DFT results

| compound | space group | functional | volume [Å^3/atom] | lab value |
|---|---|---|---|---|
| MoCo$_2$Pt | I$\bar{4}$m2 | r²SCAN | 13.1 | - |
| SrYSe2F | P4/nmm | PBEsol | 23.5 | - |
| Fe$_9$Al$_8$In$_4$ | P1 | r²SCAN | 14.8 | - |
| Zr$_2$VCo$_3$ | P6$_3$/mmc | SevenNet-l3i5 (machine-learned potential) | 14.4 | - |
| alpha-tungsten monoboride | - | PBEsol | 10.3 | volume = 10.27 Å³/atom (diffraction) |
| KNa$_2$Au$_3$P$_2$ | R$\bar{3}$m | vdW-DF-cx | 23.2 | - |
| In$_3$Al$_2$P$_2$As$_3$ | Imm2 | HSE06 | 25.0 | - |
| CaMgN$_{12}$ | F222 | HSE06 | 12.3 | - |
| Cd6S5Se | Cm | r²SCAN | 26.0 | - |
| ordered Cd$_{0.5}$Hg$_{0.5}$S | Pmc2$_1$ | PBEsol | 25.0 | - |
| Y$_3$Ga$_2$SnGe | Cm | PET-OMat-S (machine-learned potential) | 23.6 | - |
| Pd3In | Pm-3m | MS2 | 15.7 | - |
| bismuth orthovanadate (BiVO$_4$) | Pbcn | r²SCAN | 13.3 | volume = 13.44 Å³/atom (diffraction) |
| Rb$_2$Na$_2$Cu$_2$SbP | Pm | r²SCAN | 26.6 | - |
| NaAsS$_2$ | C2/c | PBEsol | 21.7 | NaAsS2 (P21/c): volume = 23.13 Å³/atom (diffraction) |
| RbCeS2 | R-3m | PBEsol | 28.4 | volume = 29.77 Å³/atom (293 K, diffraction) |